Relaxed structures from a DFT study of Re on C's site in Si2CN4 (Aea2)

They can include metastable forms and reference structures, such as a clean host or a free molecule. Learned potentials proposed many of the starting structures, and made any amorphous part.

A periodic cell (C11N48ReSi24, charge +3), relaxed in r2SCAN with forces of up to 0.24 eV/Å left:
84
Lattice="10.9346 0 0 5.4673 -6.963 -7.2743 5.4673 6.963 -7.2743" pbc="T T T"
C 16.375 0.033 -14.302
N 19.796 -0.895 -12.615
C 19.32 0.196 -12.14
N 13.783 -1.156 -11.879
C 13.71 0.045 -11.809
N 18.914 1.25 -11.821
N 13.638 1.25 -11.676
Si 7.686 -4.118 -9.738
Si 13.081 -4.052 -9.698
Si 15.864 -2.872 -9.689
Si 10.365 -2.754 -9.678
Si 16.997 2.711 -9.746
Si 11.435 2.87 -9.679
Si 8.695 4.187 -9.662
N 16.748 1.066 -9.594
Si 14.264 4.106 -9.644
N 10.598 -1.099 -9.478
C 16.479 -0.102 -9.488
C 10.901 0.069 -9.423
N 16.237 -1.273 -9.337
N 11.186 1.238 -9.329
N 17.076 -3.891 -8.96
N 11.601 -3.704 -8.924
N 14.364 -3.263 -8.917
N 8.87 -3.184 -8.928
N 7.524 3.132 -8.935
N 12.939 3.34 -8.929
N 15.717 3.551 -8.947
N 10.222 3.841 -8.943
Si 5.94 -4.178 -7.28
Si 14.192 -2.798 -7.268
Si 7.762 2.68 -7.275
Si 13.095 2.823 -7.292
Si 15.96 3.727 -7.287
Si 10.365 4.186 -7.267
Si 11.426 -4.104 -7.249
Si 8.657 -2.892 -7.249
N 5.692 5.425 -7.161
N 16.007 -5.843 -7.15
N 13.826 -1.173 -7.063
C 13.673 0.021 -7.105
N 8.285 1.092 -7.094
N 13.534 1.22 -7.1
Re 15.287 6.502 -7.115
N 11.183 -5.755 -7.033
C 8.22 -0.112 -7.03
N 10.688 5.814 -6.963
N 8.162 -1.314 -6.91
N 14.405 3.745 -6.567
N 7.469 -3.963 -6.511
N 12.96 -3.747 -6.514
N 10.187 -3.175 -6.487
N 15.698 -3.197 -6.506
N 6.196 2.84 -6.487
N 11.624 3.247 -6.53
N 8.865 3.768 -6.516
Si 11.475 2.917 -4.858
Si 8.712 4.182 -4.856
Si 14.28 4.176 -4.914
Si 7.662 -4.151 -4.788
Si 13.09 -3.983 -4.841
Si 4.939 -2.805 -4.833
Si 10.367 -2.71 -4.839
Si 6.006 2.738 -4.77
N 5.35 -1.19 -4.606
N 10.744 -1.086 -4.599
C 11.014 0.093 -4.611
N 11.29 1.266 -4.553
C 5.472 -0.002 -4.477
N 5.606 1.185 -4.272
N 6.123 -3.812 -4.09
N 11.588 -3.712 -4.096
N 3.41 -3.126 -4.08
N 8.83 -3.016 -4.065
N 7.509 3.2 -4.085
N 12.966 3.461 -4.098
N 4.806 3.843 -4.112
N 10.22 3.808 -4.097
N 2.647 1.222 -2.44
C 2.725 0.026 -2.298
N 7.909 1.154 -2.27
N 2.799 -1.168 -2.122
C 8.348 0.098 -2.009
N 8.883 -0.999 -1.588

A periodic cell (C11N48ReSi24, charge +1), relaxed in r2SCAN with forces of up to 0.58 eV/Å left:
84
Lattice="10.9346 0 0 5.4673 -6.963 -7.2743 5.4673 6.963 -7.2743" pbc="T T T"
C 16.423 -0.014 -14.343
C 19.1 -0.058 -11.859
C 13.685 0.027 -11.917
N 19.003 1.141 -11.883
N 13.52 1.22 -11.937
N 19.182 -1.262 -11.763
N 13.86 -1.165 -11.84
Si 7.606 -4.183 -9.67
Si 13.137 -4.162 -9.702
Si 10.389 -2.869 -9.696
Si 15.836 -2.811 -9.694
Si 11.486 2.758 -9.715
Si 16.95 2.781 -9.711
Si 8.788 4.055 -9.712
Si 14.188 4.121 -9.707
C 10.912 -0.061 -9.476
N 11.169 1.116 -9.503
N 10.65 -1.236 -9.39
N 16.244 -1.213 -9.385
C 16.488 -0.034 -9.434
N 16.758 1.139 -9.413
N 15.677 3.663 -8.968
N 11.618 -3.816 -8.95
N 17.045 -3.797 -8.908
N 8.89 -3.335 -8.93
N 14.337 -3.178 -8.939
N 12.975 3.157 -8.949
N 7.493 3.277 -8.933
N 10.257 3.689 -8.935
N 16.359 5.762 -7.434
Si 11.471 -4.164 -7.269
Si 8.765 -2.788 -7.284
Si 14.133 -2.754 -7.279
Si 13.161 2.832 -7.271
Si 7.686 2.86 -7.263
Si 10.432 4.124 -7.274
Si 15.876 4.104 -7.32
Si 5.971 -3.896 -7.184
N 8.407 -1.149 -7.17
N 13.588 -1.173 -7.076
C 8.231 0.043 -7.125
N 10.836 5.751 -7.113
N 11.061 -5.777 -6.982
C 13.605 0.033 -7.048
N 8.054 1.233 -7.042
N 13.61 1.236 -6.956
N 5.518 -5.528 -6.715
N 12.996 -3.817 -6.529
N 7.508 -3.656 -6.498
N 10.265 -3.166 -6.525
N 15.681 -2.933 -6.512
N 6.171 3.222 -6.515
N 11.645 3.167 -6.508
N 8.908 3.822 -6.519
N 14.365 3.839 -6.523
Si 13.145 -4.202 -4.864
Si 7.67 -4.115 -4.849
Si 4.926 -2.755 -4.804
Si 10.423 -2.839 -4.841
Si 6.014 2.838 -4.849
Si 11.448 2.78 -4.847
Si 14.184 4.116 -4.827
Si 8.743 4.172 -4.84
C 10.921 -0.031 -4.601
N 5.645 1.21 -4.617
N 10.998 1.172 -4.608
N 10.854 -1.233 -4.505
C 5.465 0.024 -4.544
N 5.272 -1.159 -4.398
N 6.15 -3.767 -4.105
N 11.627 -3.843 -4.113
N 3.418 -3.217 -4.103
N 8.897 -3.169 -4.107
N 12.99 3.059 -4.08
N 7.521 3.202 -4.097
N 4.775 3.776 -4.101
N 10.26 3.784 -4.091
N 3.149 -1.165 -2.279
N 8.37 -1.216 -2.154
C 2.682 -0.089 -2.183
C 8.203 -0.023 -2.204
N 8.037 1.172 -2.202
N 2.052 0.992 -1.997
Re 11.453 0.331 -0.693

A periodic cell (C11N48ReSi24, charge -1), relaxed in r2SCAN with forces of up to 0.31 eV/Å left:
84
Lattice="10.9346 0 0 5.4673 -6.963 -7.2743 5.4673 6.963 -7.2743" pbc="T T T"
C 16.355 0.023 -14.343
Re 10.34 -0.054 -13.303
C 19.492 0.192 -12.354
N 19.863 -1.076 -12.048
C 13.716 0.065 -11.867
N 13.581 1.263 -11.856
N 13.888 -1.128 -11.801
N 18.619 0.992 -11.842
Si 13.163 -4.151 -9.706
Si 7.685 -4.115 -9.714
Si 10.433 -2.859 -9.722
Si 15.882 -2.834 -9.692
Si 11.421 2.816 -9.732
Si 16.91 2.78 -9.719
Si 8.682 4.12 -9.74
Si 14.172 4.132 -9.692
N 11.026 1.177 -9.551
N 10.844 -1.23 -9.48
C 10.933 -0.028 -9.547
C 16.441 -0.032 -9.455
N 16.298 -1.228 -9.429
N 16.576 1.161 -9.392
N 11.645 -3.813 -8.952
N 7.471 3.189 -8.951
N 12.929 3.164 -8.965
N 15.657 3.678 -8.966
N 10.199 3.777 -8.965
N 17.1 -3.808 -8.936
N 8.916 -3.17 -8.947
N 14.365 -3.178 -8.947
Si 11.468 -4.146 -7.274
Si 8.779 -2.765 -7.283
Si 14.168 -2.824 -7.271
Si 7.677 2.834 -7.283
Si 13.077 2.794 -7.287
Si 15.848 3.99 -7.29
Si 10.369 4.169 -7.296
Si 6.017 -4.037 -7.229
N 8.408 -1.139 -7.051
C 13.517 -0.044 -7.075
C 8.321 0.061 -7.082
N 13.383 1.152 -7.065
N 8.257 1.264 -7.051
N 10.799 5.784 -7.068
N 10.96 -5.738 -7.025
N 13.623 -1.243 -7.029
N 5.428 5.555 -7.025
N 5.623 -5.576 -6.695
N 15.723 -3 -6.55
N 12.999 -3.865 -6.54
N 7.546 -3.677 -6.521
N 10.289 -3.116 -6.528
N 6.136 3.002 -6.536
N 11.574 3.191 -6.534
N 14.329 3.674 -6.524
N 8.844 3.875 -6.532
Si 13.083 -4.304 -4.861
Si 7.674 -4.089 -4.862
Si 14.271 4.19 -4.871
Si 4.873 -2.819 -4.843
Si 10.41 -2.778 -4.838
Si 6.039 2.739 -4.843
Si 11.479 2.877 -4.846
Si 8.724 4.202 -4.844
N 10.765 -1.143 -4.566
C 10.989 0.043 -4.589
N 11.22 1.227 -4.555
C 5.469 -0.05 -4.512
N 5.851 1.091 -4.522
N 5.092 -1.193 -4.429
N 11.594 -3.784 -4.107
N 6.148 -3.741 -4.12
N 3.393 -3.317 -4.114
N 8.873 -3.107 -4.107
N 7.526 3.21 -4.102
N 12.967 3.338 -4.091
N 4.787 3.64 -4.09
N 10.231 3.79 -4.098
N 2.834 -1.199 -2.283
C 2.727 0.004 -2.31
N 2.639 1.21 -2.312
C 8.231 -0.01 -2.178
N 8.105 1.188 -2.217
N 8.349 -1.208 -2.095

A periodic cell (C11N48ReSi24, charge -3), relaxed in r2SCAN with forces of up to 0.28 eV/Å left:
84
Lattice="10.9346 0 0 5.4673 -6.963 -7.2743 5.4673 6.963 -7.2743" pbc="T T T"
Re 12.084 -0.031 -14.304
C 16.429 -0.046 -14.322
C 13.379 0.008 -12.646
N 13.587 1.199 -12.069
N 13.762 -1.093 -12.001
N 19.296 -1.208 -11.89
C 19.155 -0.007 -11.889
N 19.006 1.191 -11.82
Si 13.146 -4.154 -9.721
Si 10.412 -2.846 -9.719
Si 15.828 -2.79 -9.731
Si 11.429 2.816 -9.737
Si 16.944 2.806 -9.711
Si 14.183 4.104 -9.707
Si 7.67 -4.238 -9.632
Si 8.681 4.321 -9.629
N 10.844 -1.223 -9.501
C 10.969 -0.024 -9.523
C 16.367 0.008 -9.481
N 11.082 1.175 -9.468
N 16.686 1.166 -9.455
N 16.073 -1.153 -9.415
N 17.087 -3.651 -8.971
N 8.897 -3.137 -8.981
N 7.485 3.208 -8.956
N 12.933 3.185 -8.953
N 15.662 3.659 -8.951
N 10.222 3.764 -8.965
N 11.628 -3.817 -8.949
N 14.34 -3.199 -8.94
Si 11.475 -4.191 -7.272
Si 5.978 -3.959 -7.283
Si 8.773 -2.796 -7.307
Si 14.156 -2.808 -7.277
Si 7.675 2.806 -7.301
Si 13.097 2.82 -7.281
Si 15.9 3.978 -7.266
Si 10.37 4.118 -7.295
N 13.592 -1.219 -7.082
C 8.4 0.038 -7.117
C 13.548 -0.015 -7.097
N 8.234 1.225 -7.138
N 13.484 1.187 -7.055
N 11.144 -5.818 -7.009
N 5.557 -5.548 -6.996
N 8.62 -1.14 -7.04
N 5.637 5.465 -7.038
N 10.85 5.719 -7.025
N 12.99 -3.827 -6.513
N 7.473 -3.554 -6.529
N 10.259 -3.227 -6.527
N 15.681 -2.979 -6.521
N 6.121 2.888 -6.53
N 11.591 3.148 -6.515
N 14.344 3.735 -6.519
N 8.865 3.779 -6.547
Si 7.667 -4.195 -4.915
Si 10.382 -2.846 -4.852
Si 8.67 4.296 -4.893
Si 13.154 -4.134 -4.819
Si 4.904 -2.787 -4.817
Si 6.025 2.765 -4.825
Si 11.432 2.831 -4.822
Si 14.184 4.1 -4.839
N 10.788 -1.21 -4.61
C 10.914 -0.009 -4.61
N 11.027 1.193 -4.572
N 5.315 -1.189 -4.469
C 5.495 -0.003 -4.44
N 5.707 1.178 -4.346
N 6.13 -3.788 -4.129
N 11.612 -3.803 -4.111
N 8.862 -3.165 -4.111
N 3.381 -3.11 -4.067
N 12.966 3.139 -4.079
N 7.523 3.202 -4.107
N 4.782 3.752 -4.122
N 10.21 3.832 -4.128
C 8.239 -0.019 -2.191
N 8.064 1.174 -2.203
N 8.411 -1.212 -2.133
N 2.95 -1.091 -1.967
N 2.581 1.2 -1.947
C 2.441 -0.007 -1.392

A periodic cell (C11N48ReSi24, charge -2, atomic moments summing to 0.8 μB), relaxed in r2SCAN with forces of up to 1.06 eV/Å left:
84
Lattice="10.9346 0 0 5.4673 -6.963 -7.2743 5.4673 6.963 -7.2743" pbc="T T T"
Re 12.148 -0.005 -14.448
C 16.432 -0.058 -14.328
C 13.319 0.011 -12.597
N 13.68 -1.125 -12.066
N 13.564 1.194 -12.084
C 19.114 -0.045 -11.862
N 19.206 -1.252 -11.817
N 19.001 1.158 -11.836
Si 13.148 -4.157 -9.724
Si 10.407 -2.861 -9.717
Si 15.813 -2.741 -9.735
Si 11.441 2.801 -9.732
Si 16.96 2.84 -9.706
Si 14.183 4.104 -9.711
Si 8.724 4.305 -9.697
Si 7.619 -4.244 -9.613
N 10.793 -1.228 -9.499
C 10.944 -0.032 -9.507
C 16.369 0.053 -9.474
N 15.991 -1.088 -9.439
N 11.083 1.166 -9.441
N 16.763 1.19 -9.429
N 11.63 -3.82 -8.955
N 17.078 -3.596 -8.968
N 8.905 -3.234 -8.965
N 14.335 -3.189 -8.95
N 7.493 3.305 -8.951
N 10.237 3.775 -8.969
N 12.947 3.168 -8.95
N 15.675 3.699 -8.95
Si 11.483 -4.199 -7.279
Si 5.963 -3.938 -7.282
Si 8.782 -2.794 -7.304
Si 14.146 -2.796 -7.283
Si 7.671 2.827 -7.312
Si 13.125 2.809 -7.275
Si 15.892 4.046 -7.268
Si 10.396 4.098 -7.29
C 8.37 0.038 -7.175
N 8.1 1.207 -7.188
N 13.547 -1.219 -7.087
N 8.682 -1.122 -7.126
C 13.56 -0.014 -7.084
N 11.135 -5.828 -7.043
N 13.558 1.192 -7.025
N 5.613 5.571 -7.044
N 10.826 5.71 -7.008
N 5.585 -5.52 -6.905
N 13 -3.844 -6.523
N 7.47 -3.531 -6.524
N 10.262 -3.245 -6.526
N 15.679 -2.949 -6.535
N 6.132 2.995 -6.53
N 11.61 3.128 -6.512
N 8.889 3.754 -6.549
N 14.344 3.772 -6.513
Si 7.659 -4.178 -4.92
Si 10.391 -2.856 -4.855
Si 8.667 4.272 -4.902
Si 13.163 -4.164 -4.836
Si 4.927 -2.787 -4.835
Si 6.018 2.779 -4.835
Si 11.418 2.807 -4.82
Si 14.169 4.083 -4.821
N 10.763 -1.214 -4.614
C 10.867 -0.012 -4.607
N 10.951 1.193 -4.552
N 5.406 -1.204 -4.492
C 5.517 -0.009 -4.486
N 5.658 1.186 -4.412
N 6.136 -3.803 -4.126
N 11.63 -3.798 -4.112
N 3.411 -3.151 -4.095
N 8.876 -3.195 -4.109
N 12.974 3.052 -4.068
N 7.524 3.193 -4.112
N 4.776 3.754 -4.12
N 10.221 3.861 -4.136
N 3.047 -0.995 -2.333
C 8.226 -0.023 -2.202
N 8.055 1.17 -2.212
N 8.395 -1.217 -2.144
C 2.423 -0.169 -1.553
N 2.227 1.163 -1.634

A periodic cell (C11N48ReSi24, atomic moments summing to 0.8 μB), relaxed in r2SCAN with forces of up to 0.22 eV/Å left:
84
Lattice="10.9346 0 0 5.4673 -6.963 -7.2743 5.4673 6.963 -7.2743" pbc="T T T"
C 16.364 0.024 -14.334
Re 10.457 -0.117 -13.199
C 19.484 0.149 -12.335
N 19.902 -1.073 -12.012
C 13.715 0.063 -11.854
N 18.676 1.021 -11.929
N 13.86 -1.136 -11.81
N 13.568 1.261 -11.832
Si 13.156 -4.159 -9.708
Si 7.684 -4.123 -9.701
Si 10.429 -2.857 -9.71
Si 15.882 -2.855 -9.684
Si 11.42 2.824 -9.732
Si 16.916 2.762 -9.724
Si 8.686 4.124 -9.736
Si 14.167 4.127 -9.7
N 11.015 1.181 -9.579
N 10.846 -1.227 -9.484
C 16.473 -0.061 -9.457
C 10.932 -0.024 -9.542
N 16.336 -1.258 -9.415
N 16.619 1.133 -9.421
N 11.636 -3.821 -8.955
N 14.357 -3.18 -8.952
N 7.472 3.19 -8.955
N 12.927 3.163 -8.964
N 15.65 3.646 -8.976
N 10.201 3.781 -8.963
N 17.087 -3.855 -8.925
N 8.906 -3.159 -8.945
Si 11.454 -4.143 -7.277
Si 8.769 -2.755 -7.279
Si 14.167 -2.819 -7.282
Si 13.074 2.79 -7.288
Si 7.677 2.854 -7.284
Si 15.817 3.996 -7.318
Si 10.377 4.172 -7.294
Si 6.02 -4.056 -7.215
N 16.121 5.661 -7.181
C 13.551 -0.035 -7.067
C 8.275 0.066 -7.06
N 13.421 1.161 -7.056
N 10.823 5.783 -7.058
N 10.966 -5.737 -7.005
N 13.662 -1.233 -7.02
N 8.38 -1.133 -7.04
N 8.185 1.268 -7.019
N 5.667 -5.598 -6.576
N 12.988 -3.848 -6.551
N 7.547 -3.693 -6.52
N 10.282 -3.108 -6.532
N 15.709 -3.054 -6.549
N 6.142 3.116 -6.533
N 11.576 3.182 -6.533
N 14.323 3.69 -6.517
N 8.852 3.881 -6.532
Si 13.084 -4.25 -4.881
Si 7.679 -4.086 -4.855
Si 6.039 2.759 -4.851
Si 14.266 4.156 -4.859
Si 4.878 -2.816 -4.848
Si 10.412 -2.775 -4.843
Si 11.473 2.867 -4.846
Si 8.729 4.194 -4.841
N 10.788 -1.151 -4.553
C 5.454 -0.036 -4.57
C 11.003 0.036 -4.577
N 5.825 1.109 -4.593
N 5.085 -1.181 -4.484
N 11.233 1.221 -4.541
N 11.594 -3.802 -4.115
N 6.152 -3.729 -4.118
N 3.397 -3.316 -4.112
N 8.878 -3.106 -4.111
N 7.525 3.205 -4.104
N 12.958 3.347 -4.078
N 4.791 3.661 -4.088
N 10.232 3.785 -4.094
N 2.838 -1.198 -2.279
C 2.74 0.005 -2.312
N 2.657 1.211 -2.313
C 8.229 -0.018 -2.179
N 8.102 1.181 -2.21
N 8.358 -1.214 -2.088

A periodic cell (C11N48ReSi24, charge +2, atomic moments summing to 0.9 μB), relaxed in r2SCAN with forces of up to 0.21 eV/Å left:
84
Lattice="10.9346 0 0 5.4673 -6.963 -7.2743 5.4673 6.963 -7.2743" pbc="T T T"
C 16.358 0.047 -14.304
N 19.671 -0.954 -12.643
C 19.23 0.133 -12.17
N 13.78 -1.15 -11.864
C 13.7 0.053 -11.809
N 18.876 1.212 -11.844
N 13.623 1.259 -11.689
Si 7.694 -4.097 -9.736
Si 13.094 -4.099 -9.693
Si 15.865 -2.866 -9.684
Si 10.38 -2.749 -9.689
Si 16.987 2.723 -9.743
Si 11.437 2.883 -9.68
Si 8.691 4.187 -9.671
N 16.754 1.073 -9.594
Si 14.253 4.154 -9.62
N 10.612 -1.096 -9.473
C 16.465 -0.09 -9.487
C 10.893 0.078 -9.435
N 11.155 1.252 -9.351
N 16.199 -1.255 -9.334
N 17.099 -3.844 -8.953
N 11.613 -3.701 -8.929
N 14.373 -3.286 -8.918
N 8.889 -3.174 -8.927
N 7.519 3.144 -8.932
N 12.938 3.324 -8.931
N 15.707 3.548 -8.95
N 10.219 3.852 -8.94
Si 5.961 -4.15 -7.269
Si 11.432 -4.093 -7.254
Si 14.197 -2.813 -7.271
Si 7.76 2.699 -7.272
Si 13.098 2.815 -7.295
Si 15.968 3.738 -7.289
Si 10.368 4.196 -7.263
Si 8.68 -2.867 -7.248
N 5.739 5.387 -7.198
N 16.177 -5.774 -7.116
N 13.781 -1.198 -7.081
C 13.624 -0.005 -7.123
N 8.322 1.121 -7.109
N 13.466 1.19 -7.123
Re 15.429 6.574 -7.119
N 11.135 -5.735 -7.04
C 8.25 -0.083 -7.046
N 10.683 5.826 -6.96
N 8.185 -1.284 -6.929
N 14.422 3.675 -6.557
N 7.494 -3.911 -6.501
N 12.973 -3.774 -6.517
N 10.21 -3.146 -6.484
N 15.713 -3.147 -6.507
N 6.199 2.826 -6.487
N 11.627 3.257 -6.526
N 8.866 3.784 -6.509
Si 11.486 2.929 -4.852
Si 14.272 4.204 -4.937
Si 7.672 -4.123 -4.785
Si 13.096 -4.034 -4.842
Si 4.932 -2.795 -4.83
Si 10.376 -2.705 -4.826
Si 5.999 2.749 -4.774
Si 8.709 4.185 -4.844
N 5.31 -1.177 -4.556
N 10.758 -1.079 -4.587
C 11.02 0.101 -4.602
N 11.292 1.276 -4.551
C 5.442 0.012 -4.451
N 5.578 1.202 -4.265
N 6.13 -3.787 -4.088
N 11.594 -3.715 -4.099
N 3.408 -3.152 -4.081
N 8.837 -3.003 -4.052
N 7.512 3.187 -4.082
N 12.975 3.464 -4.096
N 10.224 3.816 -4.094
N 4.806 3.863 -4.121
N 2.643 1.234 -2.424
C 2.721 0.036 -2.303
N 2.798 -1.162 -2.152
N 7.889 1.124 -2.246
C 8.296 0.042 -1.997
N 8.799 -1.056 -1.598

A periodic cell (C11N48ReSi24, charge -5), relaxed in r2SCAN with forces of up to 0.23 eV/Å left:
84
Lattice="10.9346 0 0 5.4673 -6.963 -7.2743 5.4673 6.963 -7.2743" pbc="T T T"
Re 20.791 -0.002 -14.351
C 16.366 0.104 -14.305
C 19.47 0.026 -12.731
N 19.26 -1.174 -12.188
N 19.058 1.101 -12.079
N 13.855 -1.157 -11.796
C 13.718 0.046 -11.833
N 13.593 1.251 -11.797
Si 7.677 -4.239 -9.758
Si 8.599 4.288 -9.77
Si 10.407 -2.813 -9.726
Si 15.903 -2.842 -9.704
Si 16.993 2.777 -9.731
Si 11.408 2.915 -9.702
Si 13.195 -4.273 -9.616
Si 14.214 4.276 -9.604
N 16.189 -1.191 -9.515
N 10.673 -1.132 -9.461
C 16.491 -0.031 -9.481
C 10.814 0.07 -9.525
N 10.956 1.271 -9.527
N 16.773 1.131 -9.361
N 12.939 3.195 -8.973
N 15.703 3.597 -8.96
N 10.191 3.924 -8.963
N 11.667 -3.697 -8.943
N 17.169 -3.676 -8.919
N 8.945 -3.286 -8.933
N 14.403 -3.173 -8.935
N 7.54 3.179 -8.928
Si 6.038 -4.022 -7.25
Si 11.498 -4.038 -7.263
Si 8.796 -2.83 -7.275
Si 14.254 -2.783 -7.273
Si 7.735 2.798 -7.276
Si 13.049 2.797 -7.307
Si 15.892 3.889 -7.274
Si 10.379 4.232 -7.267
N 13.091 1.102 -7.21
N 8.307 -1.2 -7.14
C 8.323 0.007 -7.117
C 13.514 -0.019 -7.126
N 8.329 1.212 -7.062
N 11.049 -5.663 -7.012
N 5.425 -5.541 -7.012
N 13.923 -1.145 -7.017
N 10.699 5.875 -6.98
N 5.392 5.461 -6.944
N 7.577 -3.753 -6.476
N 13.018 -3.709 -6.539
N 10.312 -3.044 -6.476
N 15.796 -2.968 -6.517
N 6.201 2.917 -6.507
N 11.582 3.238 -6.511
N 14.397 3.463 -6.514
N 8.865 3.855 -6.499
Si 13.211 -4.281 -4.891
Si 14.202 4.207 -4.931
Si 7.756 -4.047 -4.786
Si 4.931 -2.789 -4.819
Si 6.036 2.792 -4.797
Si 11.513 2.753 -4.806
Si 8.741 4.144 -4.803
Si 10.547 -2.647 -4.742
N 11.266 1.158 -4.48
N 5.231 -1.171 -4.418
N 11.065 -1.148 -4.36
C 5.439 0.013 -4.434
N 5.633 1.199 -4.397
N 11.66 -3.896 -4.136
N 6.198 -3.719 -4.101
N 3.464 -3.264 -4.103
N 8.944 -3.035 -4.054
N 13.005 3.293 -4.105
N 4.815 3.813 -4.129
N 10.257 3.758 -4.094
C 11.625 -0.011 -4
N 7.55 3.154 -4.049
C 12.867 -0.042 -2.891
N 2.408 -1.223 -2.589
N 2.395 1.085 -2.384
N 7.98 1.105 -2.039
N 8.399 -1.187 -1.779
C 8.536 0.09 -1.385

A periodic cell (C11N48ReSi24, charge -4, atomic moments summing to 0.8 μB), relaxed in r2SCAN with forces of up to 0.20 eV/Å left:
84
Lattice="10.9346 0 0 5.4673 -6.963 -7.2743 5.4673 6.963 -7.2743" pbc="T T T"
Re 20.713 -0.013 -14.455
C 16.368 0.085 -14.303
C 19.525 0.017 -12.634
N 19.285 -1.156 -12.116
N 19.147 1.14 -12.105
N 13.868 -1.141 -11.816
C 13.737 0.063 -11.823
N 13.623 1.27 -11.757
Si 7.673 -4.241 -9.754
Si 8.592 4.285 -9.759
Si 13.151 -4.26 -9.668
Si 15.881 -2.869 -9.705
Si 10.398 -2.799 -9.712
Si 16.996 2.744 -9.726
Si 11.413 2.933 -9.694
Si 14.264 4.283 -9.599
N 16.086 -1.205 -9.489
C 16.443 -0.057 -9.469
C 10.859 0.077 -9.49
N 11.046 1.273 -9.477
N 10.679 -1.121 -9.443
N 16.773 1.095 -9.372
N 12.932 3.311 -8.953
N 10.186 3.922 -8.96
N 11.65 -3.71 -8.94
N 17.157 -3.688 -8.917
N 8.932 -3.278 -8.929
N 14.393 -3.269 -8.931
N 7.544 3.15 -8.933
N 15.718 3.589 -8.949
Si 6.023 -4.043 -7.252
Si 11.472 -4.047 -7.256
Si 8.771 -2.836 -7.269
Si 14.231 -2.81 -7.285
N 13.231 1.139 -7.264
Si 7.734 2.786 -7.275
Si 13.068 2.824 -7.303
Si 15.909 3.92 -7.267
Si 10.378 4.214 -7.264
C 13.553 -0.015 -7.188
N 8.277 -1.212 -7.116
N 13.863 -1.174 -7.102
C 8.299 -0.006 -7.09
N 11.053 -5.682 -7.018
N 5.364 -5.572 -7.009
N 8.308 1.2 -7.029
N 10.733 5.852 -6.974
N 5.373 5.494 -6.874
N 7.56 -3.778 -6.469
N 12.996 -3.726 -6.538
N 10.289 -3.059 -6.468
N 15.77 -3.003 -6.517
N 6.198 2.937 -6.513
N 11.585 3.212 -6.515
N 14.398 3.525 -6.509
N 8.863 3.849 -6.504
Si 13.207 -4.257 -4.888
Si 14.209 4.202 -4.911
Si 7.75 -4.044 -4.773
Si 4.926 -2.789 -4.82
Si 11.512 2.738 -4.808
Si 6.014 2.803 -4.811
Si 8.739 4.156 -4.814
Si 10.548 -2.647 -4.743
C 5.425 0.019 -4.471
N 11.279 1.141 -4.484
N 5.573 1.212 -4.452
N 5.266 -1.175 -4.436
N 11.079 -1.163 -4.338
N 11.648 -3.919 -4.135
N 6.189 -3.726 -4.097
N 3.449 -3.241 -4.105
N 7.526 3.182 -4.071
N 12.998 3.3 -4.101
N 10.248 3.74 -4.098
N 4.806 3.823 -4.115
N 8.928 -2.99 -4.044
C 11.637 -0.021 -3.988
C 12.865 -0.048 -2.871
N 2.399 -1.227 -2.549
N 2.386 1.084 -2.37
N 7.875 1.036 -2.289
N 8.731 -1.119 -1.606
C 8.526 0.213 -1.53

A periodic cell (C11N48ReSi24, charge +3), relaxed in r2SCAN with forces of up to 0.92 eV/Å left:
84
Lattice="10.9346 0 0 5.4673 -6.963 -7.2743 5.4673 6.963 -7.2743" pbc="T T T"
C 16.125 0.165 -14.334
N 13.437 -1.037 -12.38
N 19.457 -1.088 -12.036
C 19.205 0.09 -11.966
C 13.546 0.147 -11.935
N 18.977 1.271 -11.858
N 13.595 1.294 -11.656
N 15.619 -2.993 -11.4
Si 7.671 -4.109 -9.808
Si 16.912 2.726 -9.759
Si 13.136 -4.13 -9.676
Si 10.39 -2.802 -9.723
Si 15.884 -2.843 -9.675
Si 11.397 2.852 -9.655
Si 8.639 4.122 -9.687
N 16.582 1.085 -9.596
Si 14.194 4.194 -9.618
N 10.662 -1.146 -9.513
C 16.513 -0.109 -9.467
C 10.816 0.051 -9.456
N 10.96 1.25 -9.358
N 16.457 -1.308 -9.295
N 17.088 -3.976 -8.973
N 14.365 -3.153 -8.952
N 10.182 3.924 -8.962
N 11.623 -3.727 -8.943
N 8.889 -3.271 -8.945
N 7.476 3.091 -8.946
N 12.924 3.219 -8.942
N 15.686 3.621 -8.936
Si 6.135 -4.267 -7.275
Si 11.482 -4.036 -7.264
Si 8.743 -2.82 -7.281
Si 14.257 -2.808 -7.273
Si 7.659 2.658 -7.276
Si 13.034 2.824 -7.272
Si 15.872 3.765 -7.262
Si 10.267 4.313 -7.298
N 6.782 -6.104 -7.196
N 8.296 -1.212 -7.098
C 8.333 -0.016 -7.055
N 5.887 5.273 -7.077
N 10.062 6.037 -7.078
Re 7.333 6.169 -7.12
N 11.136 -5.711 -6.989
N 14.05 -1.138 -6.993
C 13.659 0.011 -7.008
N 8.392 1.194 -6.96
N 13.269 1.164 -6.979
N 8.681 3.93 -6.588
N 12.984 -3.696 -6.524
N 15.732 -3.447 -6.524
N 10.247 -3.11 -6.505
N 6.1 2.761 -6.5
N 11.539 3.423 -6.548
N 14.339 3.72 -6.536
N 7.552 -3.766 -6.441
Si 13.112 -4.078 -4.858
Si 4.935 -2.866 -4.877
Si 11.38 2.992 -4.887
Si 8.611 4.199 -4.861
Si 14.207 4.214 -4.892
Si 10.412 -2.675 -4.833
N 5.397 -1.25 -4.824
Si 5.959 2.67 -4.772
Si 7.684 -3.984 -4.745
C 10.905 0.161 -4.654
N 10.821 -1.046 -4.617
C 5.536 -0.081 -4.574
N 11.002 1.366 -4.629
N 5.682 1.085 -4.272
N 6.128 -3.796 -4.061
N 11.6 -3.709 -4.107
N 3.382 -3.066 -4.094
N 7.465 3.222 -4.082
N 12.895 3.368 -4.135
N 4.748 3.734 -4.119
N 8.887 -3.009 -4.05
N 2.668 1.145 -2.65
C 2.63 0.015 -2.318
C 8.276 0.032 -2.072
N 8.052 1.213 -2.146
N 8.517 -1.147 -1.927
N 2.53 -1.16 -1.822
